crystal; space group; case; functional; remark; highest zone-center phonon frequency [cm⁻¹]; experiment
Nb2W2CN; I-4m2; -; SevenNet-l3i5 (machine-learned potential); without LO-TO splitting; 599; -
BaPdGeSi2; I4mm; -; PBEsol; without LO-TO splitting; 294; -
Sc3Ag2Zn; P4/mmm; -; HSE06; without LO-TO splitting; 199; -
BaNb2O6; C2/m; [001] axis strained uniaxially by -1.6%; HISS+SOC; without LO-TO splitting; 906; -
Hf2CAs; R3m; -; PBEsol; without LO-TO splitting; 556; -
SnGeTe4; P-42c; -; PBEsol; without LO-TO splitting; 241; -
SrOBr; C2/m; under 6 GPa; LDA; without LO-TO splitting; 874; -
Co2AlSi; Fm-3m; -; vdW-DF2; without LO-TO splitting; 326; -
IrAlF6; R-3; -; r2SCAN; without LO-TO splitting; 668; -
B19 VPt; -; uniaxial ε_[010] = +1.6%, ε⊥ = 0; HSE06; without LO-TO splitting; 235; -
YScN2; Pmmn; biaxially strained by +1.5% in the (001) plane; r2SCAN; without LO-TO splitting; 581; -
RbCa2Cl5; Immm; -; PET-OMAD-S (machine-learned potential); without LO-TO splitting; 252; -
Cs2CaCd2S4; C2/m; +1.2% uniaxial strain along [100]; PBEsol; without LO-TO splitting; 291; -
Be3HgS3Se; P3m1; -; PBEsol; without LO-TO splitting; 633; -
SiF4; I-43m; under 2 GPa; LDA; without LO-TO splitting; 940; -
CoIn2; I4/mcm; -; HSE06; "doubtful; without LO-TO splitting"; 237; -
alpha-NbPd3; -; biaxially strained by -0.5% in the (110) plane; PET-OMat-S (machine-learned potential); without LO-TO splitting; 202; -
Fr2K2OI2; I4/mmm; -; PET-MAD-S 1.6 (machine-learned potential); without LO-TO splitting; 253; -
Hg2ZnSe3; P3m1; -; PBEsol; without LO-TO splitting; 213; -
MgSc2ZrO6; R3; -; r2SCAN; without LO-TO splitting; 665; -
infinite-layer SrCuO2; -; -; MACE-MPA-0 (machine-learned potential); without LO-TO splitting; 482; SrCuO2 (Cmcm): highest zone-centre phonon 580 cm⁻¹ (single crystal, polarized far-infrared reflectivity fit)
Mo2SSeTe2; Pm; -; rVV10; without LO-TO splitting; 390; -
A15 Mo3Si; -; with the lattice vectors of Ti3Si; HSE06; without LO-TO splitting; 298; -
LaAuSn; P63mc; +2% (0001) biaxial strain, out-of-plane dimension fixed; r2SCAN; without LO-TO splitting; 138; -
Rb4MgP2; R-3m; -; HSE06; without LO-TO splitting; 473; -
HfSn2S6; R-3; under 2 GPa; optB88-vdW; without LO-TO splitting; 328; -
BiSbTe3; P2/m; -; r2SCAN+D3(BJ); without LO-TO splitting; 162; BiSbTe3 (alloy, R-3m): highest zone-centre phonon 155.5 cm⁻¹ (Raman)
VWRhPt; Pmmm; -; MACE-MPA-0 (machine-learned potential); without LO-TO splitting; 204; -
Rh3Ir; Pm-3m; [001] axis strained uniaxially by +1.5%; PBEsol; without LO-TO splitting; 231; -
TaWPd2; P4mm; -; PET-MAD-S 1.6 (machine-learned potential); without LO-TO splitting; 182; -
YPd2Al; P63/mmc; -; r2SCAN; without LO-TO splitting; 286; -
BaRh2Sb2; I4/mmm; -; r2SCAN; without LO-TO splitting; 216; -